Formula & Symmetry & Case & Method & Result & expt. \\
\hline
In$_{3}$SbTe$_{2}$ (indium antimony telluride) & Immm & - & r2SCAN+rVV10 & formation energy -0.32 eV per atom & - \\
LiNa$_{2}$TeF & P4/mmm & - & HSE06+D3 & calculated least direct gap 3.79 eV; density 3.82 g/cm³; energy above competing phases 75 meV/atom & - \\
ZrHfZnN$_{3}$ & R3m & - & r2SCAN & volume 12.1 Å³ per atom & - \\
Cu$_{2}$CaS$_{2}$ & P-3m1 & - & PBEsol, with HSE06's band energies & momentum relaxation time of electrons 42 fs; electron mobility from full matrix elements, along the best axis 340 cm²/(V s); electrons' density-of-states mass on HSE06's bands 0.23 mₑ; size of the Seebeck coefficient with 10¹⁸ electrons per cm³, by that model 260 μV/K; weighted electron mobility, the mobility times the density-of-states mass to the power 3/2 34 cm²/(V s); electron mobility along c 340 cm²/(V s) & - \\
HgMg$_{4}$Ca & Cmcm & - & r2SCAN & density 3.73 g/cm³; energy above competing phases 40 meV/atom; cohesive energy 1.75 eV/atom; states at Fermi level 0.47 per eV per atom & - \\
SrICl & Pnma & - & r2SCAN+rVV10 & density 4.53 g/cm³; energy above competing phases -34 meV/atom; cohesive energy 4.04 eV/atom & SrICl (phase not stated): density 4.1 g/cm³ (Eu2+-doped) \\
Rb$_{2}$GeTe$_{2}$S & C2/m & - & r2SCAN+rVV10 & change of the mean refractive index with pressure 93.92 10⁻³ per GPa; largest acousto-optic figure of merit for longitudinal sound 472.91 10⁻¹⁵ s³/kg; largest Brillouin figure n⁷p²/ρv 1476.4 10⁻⁹ m² s/kg & - \\
Li$_{2}$SO$_{4}$·H$_{2}$O & P2$_{1}$ & - & r2SCAN & volume 10.2 Å³ per atom & volume 10.33 Å³/atom (diffraction) \\
PaK$_{2}$SbO$_{6}$ & Fm-3m & - & r2SCAN+rVV10 & calculated band gap 3.61 eV & - \\
Bi$_{2}$TlNaSe$_{4}$ & R-3m & - & r2SCAN & electronic permittivity 11.67; lowest optical vibration 29 cm⁻¹; highest vibration at Γ, with the longitudinal shift 195 cm⁻¹; mean Born charge of Tl 2.10 e; largest principal refractive index 3.63 & - \\
InZr$_{3}$N & Pm-3m & - & r2SCAN & volume 18.3 Å³ per atom & - \\
BiPb$_{2}$Tb & P4/mmm & - & r2SCAN+rVV10 & density 11.27 g/cm³; energy above competing phases 166 meV/atom; states at Fermi level 0.43 per eV per atom & - \\
YTlSe$_{2}$ & R-3m & - & r2SCAN & calculated band gap 1.58 eV & - \\
CrP (chromium(III) phosphide) & P-6m2 & - & phonons alone in r2SCAN, at 300 K & mean free path of electrons at 300 K in r2SCAN 5.6 nm & - \\
SrMgHg2 & Fm-3m & - & r2SCAN & calculated band gap 0.00 eV & - \\
tetragonal Sm2InGe2 (samarium indium germanide) & P4/mbm & - & PBEsol, harmonic & top of the phonon spectrum by PBEsol 224 cm⁻¹; most imaginary phonon (negative, or 0 if there is none) by PBEsol 0 cm⁻¹; lowest optical phonon at Γ (negative if imaginary) by PBEsol 68 cm⁻¹; mean frequency of Ge's vibrations by PBEsol 150 cm⁻¹; root-mean-square displacement of Ge along one axis at 298 K by PBEsol 0.091 Å; root-mean-square displacement of Ge along one axis at 0 K by PBEsol 0.0424 Å & - \\
BaTiF$_{6}$ (barium fluorotitanate) & R-3m & - & r2SCAN+rVV10 & density 4.43 g/cm³; energy above competing phases -99 meV/atom; cohesive energy 5.57 eV/atom & - \\
Ca2WO2N2 & Imma & - & r2SCAN & density 5.46 g/cm³; energy above competing phases 82 meV/atom; cohesive energy 5.87 eV/atom & - \\
NaClO2 & C2/c & - & r2SCAN+rVV10 & formation energy -0.79 eV per atom & formation enthalpy -307 kJ/mol (298.15 K) \\
PtIrB & P-3m1 & - & r2SCAN & volume 12.2 Å³ per atom & - \\
TcAlCaO$_{6}$ & F-43m & - & r2SCAN & volume 11.5 Å³ per atom & - \\
AgCu3S2 & P21 & - & a learned potential, Reuss's bound at 300 K, on a structure that the potential relaxed and DFT didn't & Reuss bulk modulus at 300 K by a learned potential 82.7 GPa & - \\
Bi$_{2}$CdRh$_{2}$Dy$_{2}$ & P-4m2 & - & PBEsol & volume 22.0 Å³ per atom & - \\
Si$_{2}$B$_{3}$O$_{4}$N$_{3}$ & Cm & - & r2SCAN & density 2.17 g/cm³; energy above competing phases 44 meV/atom; cohesive energy 6.63 eV/atom & - \\
ReBiCs$_{2}$O$_{6}$ & C2/c & - & r2SCAN, of the electrons alone, at long wavelengths & refractive index 1.677; birefringence 0.156 & - \\
TaC$_{2}$O$_{4}$ & Cm & - & r2SCAN, of the electrons alone, at long wavelengths & birefringence 0.193; refractive index 1.978 & - \\
Li2HgSiO4 & Pnma & - & r2SCAN & density 5.65 g/cm³; energy above competing phases 11 meV/atom; cohesive energy 4.60 eV/atom & - \\
NbP$_{3}$O$_{10}$ & P-1 & - & r2SCAN, of the electrons alone, at long wavelengths & refractive index 1.620; birefringence 0.073 & - \\
RuLu$_{2}$ & I4/mmm & - & PBEsol & calculated band gap 0.00 eV & - \\
CaI3(SCN) & Pmn21 & - & HSE06 & calculated least direct gap 1.75 eV & - \\
Ca2SeS & R-3m & - & HSE06 & calculated least direct gap 3.97 eV; density 3.22 g/cm³; energy above competing phases 8 meV/atom & - \\
GaInO$_{3}$ II & - & start: r²SCAN & G0W0 from r2SCAN & least direct gap by G0W0 from r2SCAN 3.94 eV; excess of the least direct gap over the band gap by G0W0 from r2SCAN 0.29 eV & GaInO3 (β-Ga2O3 type, C2/m): band gap 3.3 eV (approximate) \\